{"formula": "GaAl₅In₂Te₄S₄", "sg": "Cm, no. 8", "xc": "HSE06+D3", "computed smallest direct gap [eV]": 0.665}
{"formula": "Cd3BeS2Te2", "sg": "Pm", "case": "-1.5% biaxial strain in the (001) plane", "xc": "LC-ωPBE", "computed smallest direct gap [eV]": 6.086}
{"formula": "AlGaCu₂O₄", "sg": "P3̄m1, no. 164", "case": "+1.6% (0001) biaxial strain", "xc": "GW (G0W0 from PBE)", "computed smallest direct gap [eV]": 3.441}
{"formula": "TiSr₂Ba₂GeS₈", "sg": "Pm, no. 6", "xc": "hybrid DFT (HSE06)", "computed smallest direct gap [eV]": 3.320}
{"formula": "Zn₄PbS₂Te₃", "sg": "Cm, no. 8", "xc": "hybrid DFT (HSE06)", "computed smallest direct gap [eV]": 2.349}
{"formula": "Cr₂S₃Se", "sg": "P3m1, no. 156", "xc": "LDA (VWN)", "computed smallest direct gap [eV]": 0.606}
{"formula": "In₂Ag₂Te₃Se", "sg": "Pc, no. 7", "xc": "DFT (r2SCAN)", "computed smallest direct gap [eV]": 0.628}
{"formula": "CsCl-type SrTe", "sg": "Pm-3m", "case": "at 3 GPa", "expt.": "SrTe (Fm-3m) at ambient pressure: smallest direct gap = 3.6 eV (optical spectroscopy)", "xc": "TPSS", "computed smallest direct gap [eV]": 0.378}
{"formula": "CuAuPb₂S₂F₂", "sg": "P4̄m2, no. 115", "xc": "HSE12", "computed smallest direct gap [eV]": 2.542}
{"formula": "ZnCdTe₂", "sg": "P4̄m2, no. 115", "case": "+3% strain along [110], no Poisson relaxation", "xc": "HSEsol", "computed smallest direct gap [eV]": 1.427, "median energy of the optical transitions [eV]": 4.798}
{"formula": "ilmenite SnCdO₃", "sg": "R3̄, no. 148", "case": "+2.4% strain along [11̄00], no Poisson relaxation", "expt.": "unstrained SnCdO3 (ilmenite, R-3): band gap = 3.07 eV", "xc": "evGW@r²SCAN", "computed smallest direct gap [eV]": 2.875}
{"formula": "NbTaZnPb₃O₉", "sg": "P3m1, no. 156", "xc": "mTASK", "computed smallest direct gap [eV]": 4.401}
{"formula": "SrB₂S₄", "sg": "I4/m, no. 87", "xc": "DD-RSH-CAM", "computed smallest direct gap [eV]": 4.388}
{"formula": "BiCs₃As₆Se₁₂", "sg": "P3̄, no. 147", "xc": "hybrid DFT (HSE06)", "computed smallest direct gap [eV]": 2.490, "hole mass (harmonic mean over directions) [m_e]": 2.116}
{"formula": "fergusonite YNbO4", "sg": "C2/c", "expt.": "optical gap = 4.3 eV (luminescence excitation spectrum)", "xc": "HISS", "computed smallest direct gap [eV]": 6.292, "hole mass (harmonic mean over directions) [m_e]": 1.657}
{"formula": "SeO3", "sg": "Cmcm", "xc": "HSE06+D3", "computed smallest direct gap [eV]": 4.269}
{"formula": "hexachlorobenzene (C₆Cl₆)", "xc": "DD-PBE0", "computed smallest direct gap [eV]": 6.115}
{"formula": "Ti₃HfO₈", "sg": "Immm, no. 71", "xc": "DD-RSH-CAM", "computed smallest direct gap [eV]": 4.666}
{"formula": "C₆H₅I₂N", "sg": "P2₁2₁2₁, no. 19", "case": "-1% (010) biaxial strain", "xc": "HSEsol+SOC", "computed smallest direct gap [eV]": 3.735}
{"formula": "PbHgF₆", "sg": "R3̄, no. 148", "case": "in the HgRhF₆ lattice", "xc": "evGW@r²SCAN", "computed smallest direct gap [eV]": 4.736}
{"formula": "Pb₅Ba₃O₈", "sg": "I4mm, no. 107", "xc": "rSCAN", "computed smallest direct gap [eV]": 2.183}
{"formula": "K₂S₅", "sg": "C2/m, no. 12", "xc": "r²SCANh", "computed smallest direct gap [eV]": 2.517}
{"formula": "NbNaO₃", "sg": "P4mm, no. 99", "case": "shear strain of +5.4% between the [001] and [110] directions", "expt.": "unstrained NbNaO3 (Pbcm): smallest direct gap = 4.45 eV (295 K, spectroscopic ellipsometry)", "xc": "hybrid DFT (HSE06)", "computed smallest direct gap [eV]": 4.475, "energy relative to the unstrained cell [meV/atom]": 5.702, "shear stress [GPa]": 3.132}
{"formula": "Ta₂SrSb₂O₁₁", "sg": "Cm, no. 8", "xc": "RS-DDH", "computed smallest direct gap [eV]": 4.448}